DFT results

When LiCuAgTeS3I [P1] is calculated with DFT (PBE), the B0 is 31 GPa.
When Li2GaAlO4 [C2221] is calculated with MACE-MPA-0 (machine-learned potential), the B0 is 89 GPa.
We ran PET-OMat-S (machine-learned potential) on orthorhombic titanium tungsten silicide (TiWSi₄) [No. 22] and found that its B0 is 179 GPa.
We ran PET-MAD-S 1.6+D3(BJ) (machine-learned potential) on rhombohedral ordered Sc₀.₂₅In₀.₂₅Al₀.₅N [No. 166] and found that its B0 is 232 GPa.
We ran PET-OMAD-S (machine-learned potential) on SnGeS3Se [C2/m] and found that its B0 is 44 GPa.
We ran PET-MAD-S 1.6 (machine-learned potential) on rhombohedral ordered ZrGe₀.₅Si₁.₅N₄ [No. 160] and found that its B0 is 221 GPa.
When cubic ordered Mg₀.₂₅Zn₀.₇₅O [No. 215] is calculated with DFT-LDA, the B0 is 153 GPa.
When hcp magnesium is calculated with DFT (PBEsol), the B0 is 37 GPa. In experiments on it, the bulk modulus is 35.6 GPa (experimental value quoted from the AIP Handbook).
We ran PET-OMat-S (machine-learned potential) on CoNiAl2O6 [R3] and found that its B0 is 201 GPa.
We ran DFT (PBEsol) on monoclinic magnesium metagermanate [No. 12] and found that its B0 is 145 GPa. Experimentally, MgGeO3 (ilmenite, R-3) has a bulk modulus of 195 GPa (diamond-anvil powder XRD).
When Sc4PdPt3Sb4 [P-43m] is calculated with r2SCAN meta-GGA, the B0 is 120 GPa.
We ran PET-OMat-S (machine-learned potential) on orthorhombic nickel iridium silicide (NiIrSi₂) [No. 31] and found that its B0 is 186 GPa.
We ran MACE-MPA-0 (machine-learned potential) on monoclinic Y₂LuScTa₄O₁₆ [No. 5] and found that its B0 is 157 GPa.
When half-Heusler LiCdAs [No. 216] is calculated with rev-vdW-DF2, the B0 is 46 GPa.
We ran PET-OMAD-S (machine-learned potential) on tetragonal ordered InSb₀.₅As₀.₂₅P₀.₂₅ [No. 111] and found that its B0 is 48 GPa.
We ran PET-OMAD-S (machine-learned potential) on orthorhombic tungsten ruthenium oxide (WRuO₄) [No. 65] and found that its B0 is 263 GPa.
When YScSi2O7 [C2] is calculated with MACE-MPA-0 (machine-learned potential), the B0 is 141 GPa.
When cubic titanium niobium carbide (TiNb₃C₄) [No. 221] is calculated with MACE-MPA-0 (machine-learned potential), the B0 is 312 GPa.
When monoclinic magnesium zinc cadmium oxide (MgZn₃Cd₂O₆) [No. 8] is calculated with SevenNet-0 (machine-learned potential), the B0 is 115 GPa.
We ran EAM (force field) on Ta2W3Mo [Cmm2] and found that its B0 is 259 GPa.
We ran DFT (PBE) on orthorhombic Na₂Au₃ intermetallic [No. 71] and found that its B0 is 43 GPa.
When tetragonal ordered CdS₀.₆Te₀.₄ [No. 119] is calculated with PET-OMat-S (machine-learned potential), the B0 is 44 GPa.
We ran PET-OMat-S+D3(BJ) (machine-learned potential) on monoclinic scandium yttrium nitride (ScYN₂) [No. 5] and found that its B0 is 176 GPa.
We ran r2SCAN meta-GGA on hexagonal Be₃Mg intermetallic [No. 187] and found that its B0 is 81 GPa.
We ran SevenNet-l3i5+D3(BJ) (machine-learned potential) on trigonal Hg₃Zn₃STe₅ [No. 156] and found that its B0 is 45 GPa.
When monoclinic ordered Sc₀.₅In₀.₅N [No. 12] is calculated with PET-MAD-S 1.6 (machine-learned potential), the B0 is 193 GPa.
When trigonal MgHg₃S₃O [No. 156] is calculated with DFT (PBEsol), the B0 is 64 GPa.
When cubic cesium rubidium palladium chloride (CsRbPdCl₆) [No. 216] is calculated with DFT (PBEsol), the B0 is 12 GPa.
We ran PBE+D3(BJ) on trigonal ordered Hf₀.₇₅Zr₀.₂₅Se₂ [No. 164] and found that its B0 is 37 GPa.
We ran EAM (force field) on cubic Co₃Au intermetallic [No. 221] and found that its B0 is 174 GPa.
We ran DFT (PBE) on rock-salt scandium nitride and found that its B0 is 199 GPa. Experiment gives ScN (Fm-3m) a bulk modulus of 221 GPa (powder, synchrotron XRD in a diamond anvil cell to 53.9 GPa).
We ran PET-OMat-S+D3(BJ) (machine-learned potential) on triclinic ordered Hg₀.₂₅Mg₀.₂₅Zn₀.₅S₀.₅Se₀.₅ [No. 1] and found that its B0 is 60 GPa.